{"compound": "Co4Pt5Zn", "space_group": "P4/mmm", "system": "(110) surface, 7.6 Å film", "method": "r2SCAN+rVV10", "average DOS within approximately ±0.2 eV of the Fermi level [states/eV per atom]": 0.737, "spin polarisation near the Fermi level [%]": -46.16, "highest spin magnetic moment among all atomic sites [μB]": 2.269}
{"compound": "ZrNb2Mo2", "space_group": "Cmcm", "method": "DFT (r2SCAN)", "average DOS within approximately ±0.2 eV of the Fermi level [states/eV per atom]": 1.103}
{"compound": "Pd2PtGe2", "space_group": "Cmc21", "system": "(010) surface, 6.8 Å film", "method": "vdW-DF-cx", "average DOS within approximately ±0.2 eV of the Fermi level [states/eV per atom]": 0.366}
{"compound": "Mn2Rh6B(111) slab", "space_group": "Fm-3m", "system": "4.5 Å thin film", "method": "DFT (PBEsol)", "average DOS within approximately ±0.2 eV of the Fermi level [states/eV per atom]": 1.464, "spin polarisation near the Fermi level [%]": 28.02, "highest spin magnetic moment among all atomic sites [μB]": 3.826}
{"compound": "Y2ZnAl", "space_group": "P4/mmm", "method": "WC", "average DOS within approximately ±0.2 eV of the Fermi level [states/eV per atom]": 0.622, "average Fermi velocity [10⁵ m/s]": 3.381}
{"compound": "Ir2Ni(001) slab", "space_group": "Pnma", "system": "11.8 Å thin film", "method": "HISS", "average DOS within approximately ±0.2 eV of the Fermi level [states/eV per atom]": 0.870}
{"compound": "LaPdSn2", "space_group": "Cmcm", "method": "rMS-RPBEl", "average DOS within approximately ±0.2 eV of the Fermi level [states/eV per atom]": 0.449}
{"compound": "RuIr(10-10) slab", "space_group": "P-3m1", "system": "9.4 Å thin film", "method": "DFT (PBEsol)", "average DOS within approximately ±0.2 eV of the Fermi level [states/eV per atom]": 1.347}
{"compound": "U2Pd2In", "space_group": "P4/mbm", "measured": "ordered moment = 1.6 μB (for U, give or take 0.2, at 10 K, by neutron diffraction)", "method": "SOGGA", "average DOS within approximately ±0.2 eV of the Fermi level [states/eV per atom]": 2.802, "spin polarisation near the Fermi level [%]": 69.57, "highest spin magnetic moment among all atomic sites [μB]": 1.947}
{"compound": "Ti2V2CN3", "space_group": "R-3m", "method": "hybrid DFT (HSE06)", "average DOS within approximately ±0.2 eV of the Fermi level [states/eV per atom]": 0.416}
{"compound": "HfNb2TiO8(100) slab", "space_group": "Cmm2", "system": "10.1 Å thin film", "method": "DFT-LDA", "average DOS within approximately ±0.2 eV of the Fermi level [states/eV per atom]": 0.460, "spin polarisation near the Fermi level [%]": 15.88, "highest spin magnetic moment among all atomic sites [μB]": 0.490}
{"compound": "Sc3RhAl3Si2", "space_group": "P-62m", "method": "r2SCAN+rVV10", "average DOS within approximately ±0.2 eV of the Fermi level [states/eV per atom]": 0.322}
{"compound": "VMo(001) slab", "space_group": "P4/nmm", "system": "12.2 Å thin film", "method": "DFT-LDA", "remark": "doubtful: the cells may differ in a second way, such as a distortion that only some of them made, so their differences needn't come from the stated change", "average DOS within approximately ±0.2 eV of the Fermi level [states/eV per atom]": 1.305}
{"compound": "YCrO4(110) slab", "space_group": "I41/amd", "system": "5.0 Å thin film", "method": "DFT (PBEsol)", "average DOS within approximately ±0.2 eV of the Fermi level [states/eV per atom]": 0.559, "spin polarisation near the Fermi level [%]": 99.97, "highest spin magnetic moment among all atomic sites [μB]": 0.886}
{"compound": "HfPd4Zn5", "space_group": "P4/mmm", "method": "N12", "average DOS within approximately ±0.2 eV of the Fermi level [states/eV per atom]": 0.410}
{"compound": "Sc3BiTe2(001) slab", "space_group": "Immm", "system": "6.2 Å thin film", "method": "optB86b-vdW", "average DOS within approximately ±0.2 eV of the Fermi level [states/eV per atom]": 0.719}
{"compound": "LaNiGe2", "space_group": "Cmcm", "method": "DFT (PBEsol)", "average DOS within approximately ±0.2 eV of the Fermi level [states/eV per atom]": 0.465}
{"compound": "Ta5Mn4Fe", "space_group": "P4/mmm", "method": "DFT (r2SCAN)", "remark": "doubtful", "average DOS within approximately ±0.2 eV of the Fermi level [states/eV per atom]": 0.354}
{"compound": "SrIrNiSb2", "space_group": "P4/nmm", "method": "HISS", "average DOS within approximately ±0.2 eV of the Fermi level [states/eV per atom]": 0.350}
{"compound": "Sc2TiRu3Si3(010) slab", "space_group": "Amm2", "system": "5.8 Å thin film", "method": "DFT (r2SCAN)", "average DOS within approximately ±0.2 eV of the Fermi level [states/eV per atom]": 0.793}
{"compound": "TaPd2Zn", "space_group": "P4/mmm", "method": "DFT (r2SCAN)", "average DOS within approximately ±0.2 eV of the Fermi level [states/eV per atom]": 0.459, "average Fermi velocity [10⁵ m/s]": 5.498}
{"compound": "NaFe2Sb2", "space_group": "I4/mmm", "system": "(100) surface, 6.9 Å film", "method": "DFT (PBEsol)", "average DOS within approximately ±0.2 eV of the Fermi level [states/eV per atom]": 0.763, "spin polarisation near the Fermi level [%]": -7.25, "highest spin magnetic moment among all atomic sites [μB]": 2.480}
{"compound": "Ag2GaAl6(100) slab", "space_group": "C2/m", "system": "12.7 Å thin film", "method": "DFT (PBEsol)", "average DOS within approximately ±0.2 eV of the Fermi level [states/eV per atom]": 0.457}
{"compound": "GaSn2Bi(110) slab", "space_group": "I-42d", "system": "9.1 Å thin film", "method": "WC", "average DOS within approximately ±0.2 eV of the Fermi level [states/eV per atom]": 0.214}
{"compound": "Mn2Fe3Co2(110) slab", "space_group": "C2/m", "system": "11.4 Å thin film", "method": "DFT (PBEsol)", "average DOS within approximately ±0.2 eV of the Fermi level [states/eV per atom]": 1.363, "spin polarisation near the Fermi level [%]": -2.26, "highest spin magnetic moment among all atomic sites [μB]": 2.519}
{"compound": "Pd3Sb2", "space_group": "Ibam", "method": "DFT (r2SCAN)", "average DOS within approximately ±0.2 eV of the Fermi level [states/eV per atom]": 0.390}
{"compound": "Zr2O", "system": "(010) film, about 8 Å thick, with Ti for the outermost Zr", "method": "PBEsol+SOC", "average DOS within approximately ±0.2 eV of the Fermi level [states/eV per atom]": 0.740, "highest spin magnetic moment among all atomic sites [μB]": 0.966, "maximum absolute local orbital moment [μB]": 0.022}
{"compound": "TaWMo(100) slab", "space_group": "I4mm", "system": "12.7 Å thin film", "method": "DFT (PBEsol)", "average DOS within approximately ±0.2 eV of the Fermi level [states/eV per atom]": 0.816}
{"compound": "Sc2AgGa", "space_group": "P4/mmm", "method": "DFT (PBEsol)", "average DOS within approximately ±0.2 eV of the Fermi level [states/eV per atom]": 0.712, "average Fermi velocity [10⁵ m/s]": 3.277, "G_VRH [GPa]": 39.10, "aggregate Young's modulus Y (VRH) [GPa]": 102.3, "C11 [GPa]": 118.3, "C12 [GPa]": 64.99}
{"compound": "La4Y4Sc", "space_group": "I4/mmm", "method": "r2SCAN+SOC", "average DOS within approximately ±0.2 eV of the Fermi level [states/eV per atom]": 1.653}
{"compound": "W2Ga2Al7(010) slab", "space_group": "C2/m", "system": "12.2 Å thin film", "method": "rMS-RPBEl", "average DOS within approximately ±0.2 eV of the Fermi level [states/eV per atom]": 0.504}
{"compound": "Tc2P3(100) slab", "space_group": "C2/m", "system": "10.2 Å thin film", "method": "r2SCAN+SOC", "average DOS within approximately ±0.2 eV of the Fermi level [states/eV per atom]": 0.502}